DFT results

| compound | symmetry | method | remark | result | observed |
|---|---|---|---|---|---|
| calcium iron nitride (Ca6FeN5) | P6_3/mcm | r²SCAN | - | first-order pressure coefficient of the electronic gap -4.0 meV/GPa; calculated band-gap deformation potential dE_g/d ln V 0.33 eV; d ln M/d ln V 0.17; B 82.9 GPa | - |
| C2H3N3S | P2_1/c | r2SCAN+rVV10 | - | average electron effective mass 4.90 m₀ | - |
| lithium thallium iridium oxide (Li6TlIrO6) | R-3m | r²SCAN | - | rigidity modulus 54.2 GPa; Young modulus 138 GPa; Poisson's ratio 0.28; density 6.36 g/cc; B 103 GPa; universal anisotropy index A^U 0.32 | - |
| platinum niobium selenide (PtNb8Se20) | C2/m | r2SCAN+rVV10 | - | average QTAIM charge of Pt -0.10 e; average QTAIM charge of Nb 1.58 e; average QTAIM charge of Se -0.63 e | - |
| yttrium cobalt nickel carbide (Y2CoNiC) | P4/mmm | r²SCAN | - | Ni-site Vzz 1.85 ×10²¹ V/m²; asymmetry parameter of the electric field gradient at Ni 0.00; unsigned quadrupole coupling constant (QCC) of Ni 7.25 MHz; highest nuclear quadrupole resonance frequency of nickel 3.63 MHz; C-site Vzz -2.81 ×10²¹ V/m²; asymmetry parameter of the electric field gradient at C 0.00 | - |
| PuPd2PH | Cmcm | r²SCAN | - | heat of formation -0.7 eV atom⁻¹ | - |
| CaFe2Sb2(PO4)6 | R-3 | r2SCAN+U | - | d ln M/d ln V 0.00; B 70.5 GPa | - |
| BaHf(PO4)2 | P-3m1 | r²SCAN | - | barium 5p occupation number per atom 6.0; centre of gravity of the occupied Ba 5p states with respect to the top of the valence band -10.28 eV; hafnium 5d occupation number per atom 1.7; centre of gravity of the occupied Hf 5d states with respect to the top of the valence band -4.30 eV; phosphorus 3p occupation number per atom 1.0; centre of gravity of the occupied P 3p states with respect to the top of the valence band -4.89 eV | - |
| copper platinum tantalum oxide (CuPtTaO6) | P4_2nm | r2SCAN+U | - | copper 3d occupation number per atom 9.0; mean energy of the filled copper 3d states measured from the Fermi level -4.50 eV; platinum 5d occupation number per atom 7.4; mean energy of the filled platinum 5d states measured from the Fermi level -4.25 eV; tantalum 5d occupation number per atom 2.3; mean energy of the filled tantalum 5d states measured from the Fermi level -4.60 eV | - |
| HfZrPt2Cu2In2 | P-4m2 | r²SCAN | - | closest Cu–In contact distance 2.79 Å; closest Hf–Cu contact distance 2.79 Å; closest Hf–Pt contact distance 2.80 Å; closest Pt–In contact distance 2.80 Å; closest Zr–Pt contact distance 2.83 Å | - |
| holmium manganese silicide (HoMnSi) | Pnma | r²SCAN | - | Mn-site Vzz 1.84 ×10²¹ V/m²; asymmetry parameter of the electric field gradient at Mn 0.87; unsigned quadrupole coupling constant (QCC) of Mn 14.7 MHz; highest nuclear quadrupole resonance frequency of manganese 3.97 MHz; Si-site Vzz 1.81 ×10²¹ V/m²; asymmetry parameter of the electric field gradient at Si 0.36 | - |
| Rb2GeO3 | P2_1/c | r²SCAN | - | hole mass 11° off the ab-plane normal 35 m₀ | - |
| tungsten cobalt boride (WCo10B3) | Fm-3m | r²SCAN | - | W 5d contribution to N(EF) in states per eV per W atom 0.30; Co 3d contribution to N(EF) in states per eV per Co atom 0.63; B 2p contribution to N(EF) in states per eV per B atom 0.088 | - |
| lead lanthanum oxide (Pb4La2O7) | P-1 | r2SCAN+rVV10 | - | elastic tensor component C45 -3.9 GPa; elastic tensor component C46 0.2 GPa; elastic tensor component C56 -2.0 GPa | - |
| C15H21N2P | P-1 | r2SCAN+rVV10 | - | average electron effective mass 5.70 m₀ | - |
| K2SeCl8 | C2/m | r2SCAN+rVV10 shifted to the HSE06 gap | - | direct-transition absorption onset at α = 1 × 10⁴ cm⁻¹ 2.87 eV; calculated onset energy in excess of the band gap Eg 0.08 eV; direct-transition absorption onset at α = 10 × 10⁴ cm⁻¹ 2.93 eV; optical absorption coefficient for vertical transitions at a wavelength of 589 nm 0.00 per μm; ideal PCE at 0.5 μm absorber thickness (direct transitions only) 5.9 % | - |
| CaCo9Si4 | I4/mcm | r²SCAN | - | average QTAIM charge of Ca 1.42 e; average QTAIM charge of Co -0.24 e; average QTAIM charge of Si 0.19 e | - |
| Ca8Rh2Pt | Cm | r²SCAN | - | Ca 3d contribution to N(EF) in states per eV per Ca atom 0.46; Rh 4d contribution to N(EF) in states per eV per Rh atom 0.23; Pt 5d contribution to N(EF) in states per eV per Pt atom 0.11 | - |
| copper zinc antimonide (CuZnSb2) | P-3m1 | r²SCAN | - | unscreened free-carrier plasma energy ħω_p 8.03 eV; smallest eigenvalue of the unscreened plasma frequency tensor 7.87 eV; lowest plasmon energy 15.19 eV; −Re(ε)/Im(ε) at a wavelength of 633 nm 0.97; solar absorptance of an opaque sample 23 %; visible transmittance T_vis at a film thickness of 10 nm 24 % | - |
| Zn2InSbO6 | C2/c | r²SCAN | - | antimony 5s occupation number per atom 0.7; centre of gravity of the occupied Sb 5s states with respect to the top of the valence band -8.01 eV; antimony 5p occupation number per atom 1.1; centre of gravity of the occupied Sb 5p states with respect to the top of the valence band -4.53 eV; oxygen 2p occupation number per atom 5.1; centre of gravity of the occupied O 2p states with respect to the top of the valence band -2.57 eV | - |
| WCoB | Pnma | r²SCAN | - | tungsten 5d occupation number per atom 4.9; mean energy of the filled tungsten 5d states measured from the Fermi level -3.82 eV; cobalt 3d occupation number per atom 7.8; mean energy of the filled cobalt 3d states measured from the Fermi level -2.45 eV; boron 2p occupation number per atom 2.7; mean energy of the filled boron 2p states measured from the Fermi level -4.67 eV | - |
| intermetallic Ga3Al13 | Amm2 | r²SCAN | - | unscreened free-carrier plasma energy ħω_p 10.52 eV; smallest eigenvalue of the unscreened plasma frequency tensor 10.29 eV; lowest plasmon energy 15.35 eV; −Re(ε)/Im(ε) at a wavelength of 633 nm 1.9; solar absorptance of an opaque sample 9 %; visible transmittance T_vis at a film thickness of 10 nm 7 % | - |
| strontium silver lead chloride (Sr2AgPbCl8) | P-1 | r2SCAN+rVV10 shifted to the HSE06 gap | - | n (λ = 589 nm, E at 46° to b) 1.84; refractive index at 589 nm at 41° to the c axis 2.25; n (λ = 589 nm, E at 44° to b) 2.47 | - |
| intermetallic BaAu6Bi2 | Immm | r2SCAN+rVV10 | - | color coordinate L* 81; a* value 0.00; b* 1; chroma in the CIE L*a*b* colour space 1 | - |
| Ti3Pd3GeSi2 | P-62m | r²SCAN | - | color coordinate L* 77; a* value 1; b* 3; chroma in the CIE L*a*b* colour space 4 | - |
| intermetallic ZrPd5 | Cmmm | r²SCAN | - | Zr-site Vzz 1.30 ×10²¹ V/m²; asymmetry parameter of the electric field gradient at Zr 0.48; unsigned quadrupole coupling constant (QCC) of Zr 5.55 MHz; highest nuclear quadrupole resonance frequency of zirconium 1.60 MHz | - |
| NdYS3 | Pnma | r2SCAN shifted to the HSE06 gap | 4f levels left out | calculated onset energy in excess of the band gap Eg 0.52 eV; direct-transition absorption onset at α = 10 × 10⁴ cm⁻¹ 3.06 eV; optical absorption coefficient for vertical transitions at a wavelength of 589 nm 1.0 per μm; ideal PCE at 0.5 μm absorber thickness (direct transitions only) 12.7 % | - |
| Cs2IF | P4/nmm | r2SCAN shifted to the HSE06 gap + spin-orbit coupling | - | long-wavelength limit of the optical refractive index n∞ 1.67; optical permittivity ε_opt 2.78; n(589 nm) 1.70; optical anisotropy Δn in the long-wavelength limit 0.011; birefringence at 589 nm 0.014; νd 31 | - |
| ytterbium aluminum sulfide (YbAl2S4) | Cccm | r2SCAN shifted to the HSE06 gap | - | long-wavelength limit of the optical refractive index n∞ 2.11; optical permittivity ε_opt 4.47; n(589 nm) 2.18; optical anisotropy Δn in the long-wavelength limit 0.036; birefringence at 589 nm 0.035; νd 23 | - |
| sodium thallium indium chloride (NaTlIn2Cl4) | P2/m | HSE06 | - | calculated energy gap 1.9 eV | - |
| C2HAgN4O2 | P2_1/c | r2SCAN+rVV10 | - | mean atomic volume 11 Å^3/atom | volume 11.75 Å³/atom (296 K, diffraction) |
| yttrium zinc indium telluride (YZnInTe3) | Pnma | r2SCAN+rVV10 | - | calculated minimum direct band gap with spin-orbit coupling 1.22 eV | - |